Computed values

compound	space group	system	method	remark	calculated energy gap [eV]	experiment
MgZn3S2Se2	Cmm2	-	DFT (PBEsol)	-	1.73	-
SnGeSTe	Pm, #6	-	DFT (PBEsol)	-	0.00	-
Cd7Se4Te3	R3m, #160	-	DFT-LDA	-	0.00	-
Pt2Pd2Zn	Immm	-	HSE12	-	0.00	-
HfNb2Mo3	Cmmm	on the lattice of TiNb2Mo3	r2SCAN+SOC	-	0.00	-
V-Mn compound V2Mn	I4/mmm, #139	-0.5% biaxial strain in the (110) plane	HSE06 hybrid DFT	-	0.00	-
Ga2Al3As5	Cm	-1.6% uniaxial strain along [100]	DFT-LDA	-	1.29	-
Rb3YBr6 (rubidium yttrium bromide)	R-3, #148	-	r2SCAN meta-GGA	-	5.03	-
ScTaN2	P63/mmc	-	HSE06 hybrid DFT	doubtful	0.22	-
K2N2Cl	C2/m, #12	-	HSE06 hybrid DFT	-	0.00	-
AgAl4	R-3m	-2% uniaxial strain along [11-20]	HSE06 hybrid DFT	-	0.00	-
AlBN2	Pmc21, #26	-	LC-ωPBE	-	10.94	-
Be2Cd2HgTe5 (beryllium cadmium mercury telluride)	R3m, #160	-	Hartree-Fock	-	7.00	-
CsAgF2 (cesium silver fluoride)	R-3m, #166	-	HSE06 hybrid DFT	-	4.42	-
ZnGa2SiN4	Pmm2, #25	-	PBE0	-	3.13	-
Ti-Ta compound TiTa4	R-3m, #166	-3.6% biaxial strain in the (0001) plane, other dimensions held	HISS	-	0.00	-
zinc-blende GaSb	F-43m	-	HSE06 hybrid DFT	-	0.72	band gap 0.67 eV (298 K)
YAu5	P6/mmm	on the lattice of YZn5	LDA (VWN)	-	0.00	-
Lu2OSeF2	R-3m	+1% biaxial strain in the (11-20) plane	HSE06 hybrid DFT	-	3.69	-
CuInSe2	Pm	at 0.5 GPa	r2SCAN0	-	1.76	CuInSe2 (chalcopyrite, I-42d) at ambient pressure: band gap 1.0 eV (direct)
CdZnSeTe	R3m, #160	+1.6% biaxial strain in the (10-10) plane, other dimensions held	DD-RSH-CAM	-	1.55	-
zinc-blende ZnS	-	+0.8% biaxial strain in the (110) plane	HSE06 hybrid DFT	-	3.22	unstrained ZnS (cubic, F-43m): band gap 3.8 eV (single crystal)
Th2NAsO	P3m1	+1.5% biaxial strain in the (0001) plane	HSE06 hybrid DFT	-	1.65	-
CdZnSSe	Pmn21, #31	-	HSE06 hybrid DFT	-	2.27	Cd0.5Zn0.5S0.5Se0.5 (wurtzite, P63mc): band gap 2.45 eV (film, 300 K, optical transmission)